| formula | space group | case | method | remark | ω_max(Γ) [cm-1] | experimental value |
|---|---|---|---|---|---|---|
| tetragonal Cs2SrSnTe4 | I-42m | - | HSE06 | without LO-TO splitting | 184 | - |
| ZrRuNiZn | Pmmm | - | PBEsol | without LO-TO splitting | 245 | - |
| SrAgSCl | P4/nmm | +1.2% uniaxial strain along [001] | r2SCAN | without LO-TO splitting | 274 | - |
| trigonal Hf4TiS6Se4 | P3m1 | uniaxially strained by +1% along [1-100], zero transverse strain | r²SCAN+D3(BJ) | without LO-TO splitting | 328 | - |
| rhombohedral Mg2Cd3SSe4 | R3m | - | r2SCAN | without LO-TO splitting | 329 | - |
| hexagonal Sn2PbSi | P-6m2 | - | LDA | without LO-TO splitting | 419 | - |
| stannite-type Cu2CdGeTe4 | - | -1.6% [001] uniaxial strain | PBEsol | without LO-TO splitting | 221 | - |
| tetragonal Ba2Pd | I4/mmm | - | MACE-MPA-0 (machine-learned potential) | without LO-TO splitting | 98 | - |
| wurtzite SiGe | - | under +1.2% shear between [11-20] and [0001] | GFN1-xTB (tight binding) | without LO-TO splitting | 333 | Si0.5Ge0.5 (diamond-type random alloy, Fd-3m): highest zone-centre phonon 490 cm⁻¹ (film, 300 K, Raman scattering) |
| CuAl2-type In2Cu | - | under +1.5% shear between [001] and [100] | HISS | without LO-TO splitting | 174 | - |
| tetragonal TiRhNi2 | I4/mmm | - | r2SCAN | without LO-TO splitting | 261 | - |
| PbSnO3 | R-3 | at 6 GPa | PBEsol | without LO-TO splitting | 620 | - |
| Z-phase TaCrN | P4/nmm | -0.5% biaxial strain in the (100) plane | HSE06 | without LO-TO splitting | 617 | - |
| trigonal Bi4As2Se3 | P-3m1 | - | LDA | without LO-TO splitting | 176 | - |
| SnC2N4 | Pn-3m | - | r2SCAN | without LO-TO splitting | 2402 | - |
| cubic FeSi2 | Fm-3m | - | MACE-MPA-0 (machine-learned potential) | without LO-TO splitting | 276 | - |